Compound	Symmetry	System	Method	Remark	Result	experiment
tetragonal PrScGe	I4/mmm, #139	-	r²SCAN	4f moments left out	magnetic moment 0.33 μB per atom	saturation moment per atom 0.7833 μB (polycrystal, 2 K, magnetization)
tetragonal MgTa<sub>2</sub>O<sub>6</sub>	P4<sub>2</sub>/mnm, #136	-	r²SCAN	-	theoretical E<sub>g</sub> 3.40 eV	optical gap 4.28 eV (at an unstated temperature, from the absorption edge in transmission, on a single crystal)
tetragonal AgCuHgSnS<sub>4</sub>	I-4, #82	-	the study of doping limits (r²SCAN, against HSE06's band edges)	-	depth of the n-type pinning level below the bottom of the conduction band -0.09 eV; p-type pinning level E<sub>pin</sub> − E<sub>VBM</sub> 0.45 eV	-
TaNbO5	Pnma	-	HSE	-	magnetic moment 0.00 μB per atom	-
tetragonal Nb<sub>3</sub>Cu<sub>2</sub>	I4/mmm, #139	(105) surface plane	r²SCAN	-	surface energy γ 2.24 J/m^2	-
BiPtS	P213	-	HSE06 with spin-orbit coupling	-	E<sub>g</sub>(HSE06) − E<sub>g</sub>(HSE06+SOC) 0.00 eV	-
Rh6CuIn3Ga2	Cmmm	(132) surface	r²SCAN	-	surface energy γ 1.56 J/m^2	-
monoclinic Cd<sub>24</sub>Zn<sub>7</sub>WO<sub>32</sub>	Cm, #8	-	r²SCAN	-	bulk elastic modulus 92 GPa	-
tetragonal Y<sub>3</sub>Si<sub>2</sub>	P4/mbm, #127	-	r²SCAN	-	crystal density 4.49 g cm⁻³; decomposition energy (negative if stable) 29 meV atom⁻¹; cohesive energy E<sub>c</sub> 5.12 eV per atom; total DOS at the Fermi energy 0.50 per eV per atom	-
tetragonal Fe<sub>2</sub>Al<sub>3</sub>Si	P4mm, #99	-	r²SCAN	-	theoretical E<sub>g</sub> 0.00 eV	-
tetradymite-type Sb<sub>2</sub>Te<sub>2</sub>Se	R-3m, #166	-	vdW-DF3-opt2	-	volume 30.7 Å^3/atom	volume 30.32 Å³/atom (302 K, diffraction)
orthorhombic Y<sub>3</sub>RhGa<sub>3</sub>	Cmcm, #63	-	r²SCAN	-	formation energy from the elements -0.76 eV per atom	-
B1 YS	-	spin-unpolarized	r²SCAN	-	crystal density 4.76 g cm⁻³; cohesive energy E<sub>c</sub> 5.80 eV per atom; total DOS at the Fermi energy 0.448 per eV per atom	YS (Fm-3m): density 4.95 g/cm³
Cu3AsS4	P-43m	-	r²SCAN	-	crystal density 3.61 g cm⁻³; decomposition energy (negative if stable) 299 meV atom⁻¹; cohesive energy E<sub>c</sub> 3.30 eV per atom	Cu3AsS4 (enargite, Pmn21): density 4.4 g/cm³ (mineral, specific gravity)
orthorhombic TaPd<sub>2</sub>Cu	Pmmn, #59	(001) surface plane, slab: large	RPBE	-	RPBE-calculated hydrogen adsorption energy ΔE_H* -0.18 eV; RPBE-calculated adsorption energy E<sub>ads</sub> for OH -0.75 eV; RPBE ΔΔE_ads (H − OH) 0.56 eV	-
monoclinic Sm<sub>2</sub>Fe<sub>15</sub>Co<sub>2</sub>	Cm, #8	(22-1) surface plane	r²SCAN	-	surface energy γ 1.99 J/m^2	-